Calculated properties

Compound	Symmetry	Case	Functional	Result	experimental value
orthorhombic SnTe	Pnma, no. 62	-	HSE06 with spin-orbit coupling	signed inversion gap at the HSE06 level (positive if normal, negative if inverted) 0.95 eV; energy gap E_g from HSE06 with spin-orbit interaction 0.18 eV; topologically nontrivial band gap calculated with HSE06 0.00 eV	-
tetragonal AlO₄V	I4₁/a, no. 88	-	hybrid DFT (HSE06)	calculated E_g (direct) 4.66 eV	-
Ca4Ga3Si5	Fmm2	-	r²SCAN, from the optical spectrum	free-carrier plasma energy 4.17 eV	-
tetragonal BiLiSb₂	P4/mmm, no. 123	wavelength: 300, thickness: 10	PBEsol, for the best-conducting or the mean polarisation	energy of the lowest-lying plasmon mode for the most conducting or the mean polarization 4.29 eV	-
orthorhombic ClGa₆P₅S	Pmn2₁, no. 31	-	r²SCAN+D4, averaged at 300 K	average hole effective mass 0.36 m_e	-
hexagonal HgPS₃W₂	P6̄m2, no. 187	-	hybrid DFT (HSE06)	calculated E_g (direct) 1.31 eV; mass density 6.20 g/cm3; E_compound − E_competing phases 35 meV per atom	-
trigonal ordered AlI₁.₅Br₁.₅	P31m, no. 157	-	rev-vdW-DF2	mean atomic volume 31.8 Å3/atom	-
hexagonal CaPPt	P6̄m2, no. 187	-	isotropic Eliashberg theory in PBEsol	superconducting transition temperature from isotropic Eliashberg theory 2.2 K	-
trigonal I₆K₂MgSn	P312, no. 149	-	r²SCAN+rVV10	mass density 3.74 g/cm3; E_compound − E_competing phases 51 meV per atom; atomisation energy per atom 2.74 eV per atom	-
tetragonal HMgN	P4/nmm, no. 129	-	rev-vdW-DF2	mean atomic volume 11.2 Å3/atom	HMgN (P6/m): volume 11.87 Å³/atom (300 K, diffraction)
monoclinic AgBiI₄O₁₂	Cc, no. 9	-	rev-vdW-DF2	mass density 6.00 g/cm3	-
hexagonal AlYZn	P6₃mc, no. 186	-	phonons alone in PBEsol, at 300 K	electron MFP at room temperature 23.1 nm	-